First-principles data

BeZn4S3Se2 [R3m] / PBEsol / minimum optical phonon frequency ω$_{min}$ at the Γ point (imaginary modes negative): 42.59 cm-1 / relative permittivity ε$_r$ (electronic contribution, averaged over directions): 6.411 / n$_∞$ (orientational average): 2.532 / optical birefringence (extraordinary minus ordinary): 0.010
LaTaGe [P4/nmm] / r²SCAN / V/N: 23.5 A^3/atom
Ca$_3$BN$_3$ [P4/mmm] / HSE06 / ΔE$_f$: -1.08 eV atom⁻¹
Sr$_2$Cr$_3$As$_2$O$_2$ [I$\bar{4}$m2], 8 GPa / LDA+U / magnetic moment per atom: 0.34 μ_B/atom
indium monoxide [I4/mmm], 8 GPa / mBEEF / V/N: 17.1 A^3/atom
Co$_3$Si [Pm$\bar{3}$m], (111) plane strained biaxially by +1.5%, remaining dimensions unchanged / LDA (VWN) / magnetic moment per atom: 0.63 μ_B/atom
AgRuGa [Pmmm] / PBEsol+DMFT / largest long-lived d-shell local moment in the paramagnetic state: 0.144 Bohr magnetons / max. instantaneous d moment: 1.468 Bohr magnetons / effective mass enhancement: 1.202
Rb2CdBr4 [I4/mmm] / MACE-MPA-0 (machine-learned potential) / V/N: 39.3 A^3/atom
NbPt [Pmma], uniaxial [001] strain of +1.6%, laterally clamped / r²SCAN / minimum optical phonon frequency ω$_{min}$ at the Γ point (imaginary modes negative): 82.62 cm-1
CsRbH$_4$As$_2$ [Pm] / PBEsol+D3(BJ) / conduction-band effective mass: 0.31 m_0
LaZnGa [Ima2], lattice fixed to that of LaZnAl / r2SCAN+rVV10 / calculated energy band gap: 0.00 eV
Ca$_2$ZnRu$_2$ [C2/m] / r2SCAN+rVV10 / V/N: 20.4 A^3/atom
ZrTiGe2O8 [I-4] / r2SCAN+D3(BJ)-ATM / relative permittivity ε$_r$ (electronic contribution, averaged over directions): 5.264 / n$_∞$ (orientational average): 2.294 / optical birefringence (extraordinary minus ordinary): -0.092
Ta$_3$W$_2$Mo [P3m1] / PBEsol / V/N: 16.4 A^3/atom
r-boron nitride [R3m], 4.5 GPa / r2SCAN+rVV10 / V/N: 8.1 A^3/atom; vs measured: BN (F-43m) at ambient pressure: volume = 5.91 Å³/atom (diffraction)
Ga$_3$NPAs [Imm2] / PBEsol / Debye characteristic temperature from elastic data: 411.6 K
BaSr2Al2MoO9 [P-3m1] / PET-MAD-S 1.6+D3(BJ) (machine-learned potential) / incompressibility: 166 GPa
Ti$_6$HfAl [P$\bar{6}$m2] / PBEsol / minimum optical phonon frequency ω$_{min}$ at the Γ point (imaginary modes negative): 85.64 cm-1
rubidium hexafluorobromate [R$\bar{3}$m], (10$\bar{1}$0) in-plane biaxial strain of -1.5% / r2SCAN+D3(BJ)-ATM / V/N: 15.8 A^3/atom
Ba$_2$AgAuAs$_2$ [P$\bar{6}$m2] / PET-OMat-S (machine-learned potential) / V/N: 28.4 A^3/atom
Cs$_2$K$_3$NaH$_4$F$_2$ [C2] / r²SCAN / V/N: 23.4 A^3/atom
beta-platinum dioxide, ε_[001] = -1.5%, uniaxial / HSE06 / unit-cell parameter a: 4.557 Å / length of lattice vector b: 4.513 Å / unit-cell parameter c: 3.076 Å / mass density: 11.92 g cm⁻³ / average distance from each atom to its closest neighbor: 1.990 Å / shortest O–neighbor distance in the first coordination shell: 1.990 Å; vs measured: PtO2 (Pnnm): a = 4.484, b = 4.539, c = 3.136 Å (experimental value quoted from Range et al. 1987, on the paper's own axes); unstrained PtO2 (P-3m1): density = 10.2 g/cm³
SnPbGe$_2$Si$_8$ [P1], (010) in-plane biaxial strain of +2.4% / PBEsol / minimum optical phonon frequency ω$_{min}$ at the Γ point (imaginary modes negative): 56.89 cm-1
Hg$_4$SSe$_2$Te [Cmmm], lattice fixed to that of Eu$_4$SSe$_2$Te / PBEsol / calculated energy band gap: 0.00 eV
alpha-NaFeO2-type SrHfN2 [R-3m] / r²SCAN / minimum optical phonon frequency ω$_{min}$ at the Γ point (imaginary modes negative): 89.85 cm-1
WFe$_2$Ni [P4/mmm], 5 GPa / r²SCAN / magnetic moment per atom: 0.50 μ_B/atom
CaZnOTe [P6$_3$mc] / r²SCAN / calculated energy band gap: 2.17 eV
Sr$_3$YSi$_4$ [Cm] / PET-OMAD-S (machine-learned potential) / ΔE$_f$: -0.56 eV atom⁻¹
B2 TiRu / optB86b-vdW (remark: without LO-TO splitting) / highest optical phonon frequency at Γ: 227 cm-1
Sc$_2$GeTe [P6$_3$/mmc] / r²SCAN / ΔE$_f$: -1.22 eV atom⁻¹
Sr$_3$SSe$_2$ [P$\bar{3}$m1], ε_[1$\bar{1}$00] = +1%, uniaxial / optB86b-vdW / V/N: 29.4 A^3/atom
Ni$_4$Sn$_5$Ge$_3$ [P$\bar{4}$3m], uniaxial [001] strain of +2.4%, laterally clamped / PET-OMat-S (machine-learned potential) / minimum optical phonon frequency ω$_{min}$ at the Γ point (imaginary modes negative): 33.30 cm-1